InTeS (010) surface in P21/c, no. 14, 10.4 Å slab / HSE06 / computed band gap 1.45 eV
Cu7Ag2 in I4/mmm, no. 139 / LDA / computed band gap 0.00 eV
AuKCl2 (100) surface in C2/m, no. 12, 12.2 Å slab / HISS / computed band gap 5.64 eV
Cu5Pt2 (001) surface in C2/c, no. 15, 10.2 Å slab / HSE06 / computed band gap 0.00 eV
PtNbGe in P-6m2, no. 187 / PBEsol+DMFT / computed band gap 0.00 eV; vs experimental value: PtNbGe (Pnma): band gap 0 eV (metallic, no gap)
CdAt2 in P-3m1, sheet, 1 layer / HSE06+D3 / computed band gap 2.83 eV
Al2CoRu2 in I4/mmm, no. 139 / HSE06 / computed band gap 0.00 eV
Al4Fe5Si in P4/mmm, no. 123 / HSE06 / computed band gap 0.00 eV
scheelite-type lutetium(III) phosphate (001) surface, 8.2 Å slab / HISS / computed band gap 7.59 eV; vs experimental value: bulk LuPO4 (I41/amd): band gap 8.27 eV (approximate value)
Al2ScLa (110) surface in P4/mmm, no. 123, 7.5 Å slab / r2SCAN / computed band gap 0.00 eV
LaAuAgGe2 in I-4m2, (100) surface, 4.4 Å film / r2SCAN+SOC / computed band gap 0.00 eV
Al2Pt3Sc (10-10) surface in P63/mmc, no. 194, 7.4 Å slab / HSE06 / computed band gap 0.00 eV
PbZrO3 in P21/c / sX-LDA / computed band gap 3.67 eV
Bi2Ca2Ba2S in Fmmm, no. 69 / LDA / computed band gap 0.45 eV
Co2CsS2 in I4/mmm, no. 139 / r2SCAN-L / computed band gap 0.00 eV
Zn4SeSTe2 in I-4 / PBEsol / computed band gap 1.29 eV
MoTaSe4 in Pm, no. 6, isolated sheet, thickness of 3 layers / HSE06+D3(BJ) / computed band gap 0.00 eV
V2Se3 (010) surface in P-1, no. 2, 13.2 Å slab / HSE06 (remark: not the ground state) / computed band gap 0.43 eV
Ru5Ti4Ge (101) surface in P4/mmm, no. 123, 6.0 Å slab / HSE06 / computed band gap 0.00 eV
HgTeSe2 in C2/m, no. 12, isolated sheet, thickness of 2 layers / GW (G0W0 from r2SCAN) / computed band gap 1.78 eV
YAgCuIn in F-43m, (110) surface, 9.5 Å film / PBEsol / computed band gap 0.00 eV
TiHf3S4Se4 in Pm, no. 6 / rev-vdW-DF2 / computed band gap 0.19 eV
Bi2In3Ca (001) surface in C2/c, no. 15, 17.9 Å slab / PBEsol / computed band gap 0.00 eV
Zr2HfS3Se3 in R3, no. 146, isolated sheet, 1L / HISS+SOC / computed band gap 1.68 eV
AlW in P4/nmm, no. 129 / HSE06 / computed band gap 0.00 eV
FeNb2O6 in C2/m, (001) surface, 11.9 Å film / HSE06 / computed band gap 3.07 eV; vs experimental value: bulk FeNb2O6 (columbite, Pbcn): optical gap 2.08 eV (Fe2+ to Nb5+ charge-transfer transition)
Al6Ni5Pt (010) surface in Cmmm, no. 65, 18.5 Å slab / HSE06 / computed band gap 0.00 eV
Au6PdBa2Si in R-3m, no. 166 / PBEsol / computed band gap 0.00 eV
Sn4CdTe5 in I4/m, no. 87 / optB86b-vdW / computed band gap 0.00 eV
SnZrBr6 in R-3, (11-20) surface, 10.2 Å film / HSE06 / computed band gap 2.92 eV
WSTe in R3m, no. 160 / GW (G0W0 from r2SCAN) / computed band gap 0.80 eV
AgBa2Si (11-20) surface in R3m, no. 160, 4.6 Å slab / HSEsol / computed band gap 0.00 eV